Computed values

formula	symmetry	system	functional	E_f [eV per atom]	measured
orthorhombic Pd₁₃Zn₃	Amm2	-	DFT (r2SCAN)	-0.26	-
CaGeO₃ perovskite	Pnma	-	r²SCAN+U	-2.56	CaGeO3 (triclinic, P-1): formation enthalpy -1285.3 kJ/mol (298 K)
delafossite AgCoO₂	R3̄m	NSP calculation	DFT (r2SCAN)	-1.00	-
triclinic Fe₈Co₂Ge	P1̄	-	DFT (r2SCAN)	-0.10	-
monoclinic Ba₂Ag₂Se₃	C2/m	-	r²SCAN+rVV10	-1.41	-
rhombohedral AgAu₃₁S₁₆	R3̄m	-	B3LYP	-0.28	-
rhombohedral Mn₃CoSi₄	R3	-	DFT (r2SCAN)	-0.34	-
rhombohedral Ti₂AsTe₂	R3̄m	-	r²SCAN+D4	-0.94	-
Sr3AlAs3	Cmce	-	r²SCAN+rVV10	-1.28	-
monoclinic Pb₂SiSe₄	P2₁/c	-	DFT (r2SCAN)	-0.63	-
tetragonal LaTh₄N₅	I4/m	-	r²SCAN+rVV10	-1.78	-
RbP3O8	Pc	-	DFT (r2SCAN)	-2.26	-
cubic MgPt₇	Fm3̄m	-	DFT (r2SCAN)	-0.35	formation enthalpy -211.2 kJ/mol (powder, 298 K, solution calorimetry in liquid tin)
tetragonal ScZnAl₂	P4/mmm	-	DFT (r2SCAN)	-0.45	-
sodalite-type Ca₄Al₆O₁₃	-	-	hybrid DFT (HSE06)	-3.14	-
Ba24Sr7ZnO32	R3m	-	r²SCAN0	-2.72	-
orthorhombic Ca₄Zn₃Al	Pmm2	-	DFT (r2SCAN)	-0.25	-
MnAl2O4 spinel	Fd-3m	-	r²SCAN+U+rVV10	-3.02	formation enthalpy -2100 kJ/mol (298 K)
hexagonal HoRhIn	P6̄2m	-	DFT (r2SCAN)	-0.86	-
orthorhombic Tm₃Cu₄Ge₄	Immm	-	DFT (r2SCAN)	-0.69	-
SrPt5Si12	C2/m	-	DFT (r2SCAN)	-0.50	-
cubic Sr₃Ta₄O₁₂	Im3̄	-	DFT (r2SCAN)	-3.23	-
rhombohedral Ge₃As₂Se₆	R3̄m	-	vdW-DF3-opt2	-0.19	-
orthorhombic Ca₅Ni₁₇Ge₈	Amm2	-	DFT (r2SCAN)	-0.42	-
trigonal ordered HgTe₀.₂Se₀.₈	P3m1	-	DFT-PBEsol	-0.18	-
hexagonal Sr₂Sn₃O₈	P6₃mc	-	r²SCANh	-2.21	-
cubic In₃₁TiN₃₂	Pm3̄m	-	r²SCANh	0.04	-
Sc23WSe24S24	P1	-	DFT (r2SCAN)	-1.63	-
LaAg2Ga3	P6/mmm	-	DFT (r2SCAN)	-0.38	-
tetragonal ZrFe₃	P4̄m2	-	DFT (r2SCAN)	-0.15	-
tetragonal LaFeSi	P4/nmm	-	DFT (r2SCAN)	-0.48	-
hexagonal Li₂Cr₃SbO₈	P6₃mc	-	r²SCAN+U	-2.25	-